DFT results

Crystal & Symmetry & Case & experimental value & Method & Remark & Top optical phonon [cm-1] \\
\hline
MoS$_{2}$Se$_{2}$W & - & freestanding sheet & - & r2SCAN & without LO-TO splitting & 409 \\
H$_{2}$NbSc & Pmmm, #47 & uniaxial strain ε = +2.4% along [100] & - & PBEsol & without LO-TO splitting & 1442 \\
Mg$_{2}$O$_{3}$Zn & P$\bar{3}$m1, #164 & uniaxial strain ε = +3% along [0001] & - & PBE & without LO-TO splitting & 589 \\
AsGa$_{3}$Sb$_{2}$ & I$\bar{4}$m2, #119 & - & - & PBE & without LO-TO splitting & 233 \\
GaIn$_{2}$Sb$_{3}$ & I$\bar{4}$m2, #119 & - & - & revPBE+D3 & without LO-TO splitting & 206 \\
MoS$_{6}$W$_{2}$ & P3m1, #156 & -3% biaxial strain parallel to (0001) & - & rVV10 & without LO-TO splitting & 457 \\
rocksalt titanium carbide & Fm$\bar{3}$m, #225 & +1.5% biaxial strain parallel to (001) & - & LAK & without LO-TO splitting & 551 \\
wurtzite InN & P63mc & at 4.5 GPa & InN (F-43m): highest zone-centre phonon = 457 cm⁻¹ (film, Raman scattering) & PBEsol & without LO-TO splitting & 586 \\